{"formula": "NbRhCu4", "sg": "F-43m", "case": "at 9 GPa", "xc": "DFT (PBEsol)", "volume [Å³ per atom]": 12.0}
{"formula": "TiZr₂Mg₃N₆", "sg": "C2/m", "xc": "optB88-vdW", "volume [Å³ per atom]": 11.1}
{"formula": "Ga₃CuSb₂Te₂", "sg": "P4̄m2", "xc": "rev-vdW-DF2", "volume [Å³ per atom]": 29.4}
{"formula": "CaMg2Ag3", "sg": "P4/mmm", "xc": "DFT (r2SCAN)", "volume [Å³ per atom]": 20.3}
{"formula": "BeCN₂", "sg": "I4̄m2", "case": "10 GPa", "xc": "DFT (r2SCAN)", "volume [Å³ per atom]": 8.8}
{"formula": "MgBiSbF12", "sg": "P1", "xc": "r²SCAN+rVV10", "volume [Å³ per atom]": 13.0}
{"formula": "TiZrGe₂O₈", "sg": "Immm", "xc": "PET-OMat-S (machine-learned potential)", "volume [Å³ per atom]": 10.9}
{"formula": "SiN", "sg": "Pnnm", "xc": "DFT (PBEsol)", "volume [Å³ per atom]": 12.5}
{"formula": "CdLi₂Br₄", "sg": "P4̄2m", "xc": "DFT (PBEsol)", "volume [Å³ per atom]": 28.3}
{"formula": "tetragonal YC₂", "sg": "I4/mmm", "case": "-2% strain applied along the [110] axis", "xc": "N12", "volume [Å³ per atom]": 13.2, "experiment": "unstrained YC2 (I4/mmm): volume 13.95 Å³/atom (diffraction)"}
{"formula": "TaHfScO₆", "sg": "P4₂nm", "case": "+3% strain applied along the [100] axis", "xc": "DFT (PBEsol)", "volume [Å³ per atom]": 12.1}
{"formula": "Sc3InN4", "sg": "Cmmm", "case": "+4.5% biaxial strain in the (001) plane", "xc": "PET-MAD-S 1.6 (machine-learned potential)", "volume [Å³ per atom]": 12.5}